First-principles data

Experiment gives NaGaO2 (Pna21) a volume of 13.12 Å³/atom (diffraction). Calculations on NaGaO2 in R-3m with DFT-PBEsol yield a V/N of 12.4 Å³/atom.
Experiment gives unstrained Pb3O4 (P42/mbc) a volume of 18.20 Å³/atom (293 K, diffraction). Calculations on Pb3O4 in Pbam, orthorhombic ((001) plane strained biaxially by +0.5%) with MACE-MPA-0+D3(BJ) (machine-learned potential) yield a V/N of 17.3 Å³/atom.
Calculations on Ru6In5Sn in Cmmm (+2% biaxial strain in the (001) plane) with MACE-MPA-0 (machine-learned potential) yield a V/N of 17.3 Å³/atom.
With DFT-PBEsol, we obtain for ordered HgSnS0.5Te1.5 in Pmmm, orthorhombic a V/N of 27.1 Å³/atom.
With DFT-HSE06, we obtain for Y3Ta2N5O2 in I4/mmm, tetragonal a V/N of 13.2 Å³/atom.
With GAM, we obtain for ordered LiAl0.5Ga0.5Te2 in Pc, monoclinic a V/N of 32.3 Å³/atom.
Calculations on NaCuZrSe3 in Cmcm with DFT-PBEsol yield a V/N of 21.3 Å³/atom.
With PET-OMat-S (machine-learned potential), we obtain for CoNi4Pd3 in Cmmm a V/N of 12.6 Å³/atom.